| crystal | symmetry | case | experimental value | theory | remark | result |
|---|---|---|---|---|---|---|
| GeH3Br | Cmc21 | - | - | LDA | - | volume 14.9 Å³ per atom |
| Pb2MgCdSn2Se6 | C2 | -1% (010) biaxial strain | - | PBEsol | - | energy relative to the unstrained cell 1.821 meV/atom; mean in-plane stress, positive in tension -1.062 GPa |
| AuSnSb | P-43m | - | - | LDA | doubtful | density of states within about 0.4 eV of the Fermi level 0.327 states/eV per atom |
| TaWV2Se8 | Imm2 | FM spin arrangement | - | r²SCAN+D3(BJ) | - | energy of formation -0.80 eV per atom |
| SrSnZr2O6 | R3 | 4 GPa | - | PET-OMAD-S (machine-learned potential) | - | volume 13.9 Å³ per atom |
| Ti2CrIr2NiIn2 | P-4m2 | - | - | PBEsol | - | density 11.39 g/cm³; mean distance to the nearest neighbour 2.674 Å; lattice constant a 4.396 Å; lattice constant c 6.189 Å; mean distance from the In site to its 8 nearest neighbours 2.688 Å |
| Rb2PdH6 | Fm-3m | -0.5% (001) biaxial strain | - | HSE06 | - | calculated band gap 4.52 eV |
| NpPd2Si2 | I4/mmm | +1.2% (110) biaxial strain | - | r2SCAN | not the ground state; doubtful: the result may have an error that comes from the set-up or the analysis | largest spin moment on one atom 3.672 μB |
| NpSn3 | P4/mmm | - | NpSn3 (Pm-3m): volume 24.77 Å³/atom (diffraction) | BEEF-vdW | - | volume 26.0 Å³ per atom |
| MgFeIrSn | F-43m | - | - | MS-B86bl | - | energy of formation -0.08 eV per atom |
| MoSiGe | P3_212 | (11-20) biaxial strain, ε∥ = +1.5%, ε⊥ = 0 | - | r2SCAN | - | mean distance to the nearest neighbour 2.633 Å; shortest distance from Ge to its first shell of neighbours 2.630 Å; longest distance from Ge to its first shell of neighbours 2.788 Å |
| HgMnBr6 | C2/m | - | - | PBEsol+DMFT | - | largest lasting moment of a d shell in the paramagnet 3.433 μB; largest instantaneous moment of a d shell 3.634 μB |
| Mn6CoAl | P4/mmm | - | - | mBEEF | doubtful | density of states within about 0.2 eV of the Fermi level 0.724 states/eV per atom; spin polarisation near the Fermi level -38.42 %; largest spin moment on one atom 3.001 μB |
| Bi5SnS5 | C2/m | - | - | TM | - | calculated band gap 0.00 eV |
| Ta5V3N8 | Amm2 | - | - | MACE-MPA-0 (machine-learned potential) | - | bulk modulus 297 GPa |
| Be2Ge | Fm-3m | - | - | PBEsol | - | density of states within about 0.2 eV of the Fermi level 0.092 states/eV per atom; shear modulus (Hill average) 53.64 GPa; Young's modulus (Hill average) 136.0 GPa; elastic constant C11 142.2 GPa; elastic constant C12 75.11 GPa; elastic constant C44 73.52 GPa |
| octachloronaphthalene | P2_1/c | - | - | SG4 | - | calculated band gap 2.24 eV |
| C2P2O6S2 | C2/c | at 6 GPa | - | HSE06+D3(BJ) | without LO-TO splitting | top optical phonon 1667 cm⁻¹ |
| SrCaMg2Ag4 | Pmm2 | +2.4% (010) biaxial strain | - | AM05 | - | density of states within about 0.2 eV of the Fermi level 0.458 states/eV per atom |
| CuMn2InTe4 | I-42m | - | - | HSE06 | - | net moment 0.00 μB per atom |
| Hf3Ti2Se9Te | P3m1 | 3 GPa | - | rev-vdW-DF2 | - | density of states within about 0.4 eV of the Fermi level 0.277 states/eV per atom |
| NbPt3 | Pm-3m | uniaxially strained by -1.5% along [001] | unstrained NbPt3 (P21/m): volume 15.35 Å³/atom (diffraction) | r2SCAN | - | volume 15.6 Å³ per atom |
| rock-salt nickel(II) oxide | - | - | band gap 4.0 eV (NaCl type) | HSEsol | not the ground state | calculated band gap 2.81 eV |
| Cu3ZnAl2 | Immm | - | - | PBEsol | - | energy of formation -0.18 eV per atom |